Calculated properties

| Formula | Space group | lab value | Method | Result |
|---|---|---|---|---|
| ScVO4 | Pnma | ScVO4 (I41/amd): optical gap = 3.49 eV (77 K, lowest band of the luminescence excitation spectrum) | DFT-HSE06 | theoretical smallest direct gap 4.82 eV |
| MgV2O6·2H2O | C2/m | - | DFT-HSE06 | theoretical smallest direct gap 4.40 eV |
| SnCo₄Ti₄Sb₃H | #8 | - | DFT-r2SCAN | theoretical smallest direct gap 0.96 eV |
| Ba₃OSe₂ | #129 | - | DFT-HSE06 | theoretical smallest direct gap 2.95 eV; density ρ 5.02 g/cm3; E_hull (compound itself excluded from the hull) 37 meV per atom |
| AgCaAsO₄ | #63 | - | DFT-r2SCAN | theoretical smallest direct gap 2.78 eV; bandgap calculated with spin–orbit coupling (SOC) 1.89 eV |
| CuPt-ordered InAs₀.₅P₀.₅ | - | - | DFT-HSE06 | theoretical smallest direct gap 0.77 eV; bandgap calculated with spin–orbit coupling (SOC) 0.67 eV |
| ordered CaTe₀.₂₅S₀.₇₅ | #12 | - | DFT-HSE06 | theoretical smallest direct gap 2.72 eV; bandgap calculated with spin–orbit coupling (SOC) 2.33 eV |
| half-Heusler SnNiTi | #216 | - | DFT-HSE06 | theoretical smallest direct gap 1.59 eV; bandgap calculated with spin–orbit coupling (SOC) 0.60 eV |
| CdSr₂F₆ | #139 | - | DFT-HSE06 | theoretical smallest direct gap 6.76 eV |
| AlBeHgCuTe₄ | #7 | - | DFT-HSE06 | theoretical smallest direct gap 1.86 eV; bandgap calculated with spin–orbit coupling (SOC) 1.58 eV |
| Pb3TaF11 | Fmmm | - | DFT-HSE06 | theoretical smallest direct gap 5.48 eV |
| alpha-Ta₂SrO₆ | - | band gap = 4.4 eV (orthorhombic) | DFT-r2SCAN | theoretical smallest direct gap 3.83 eV |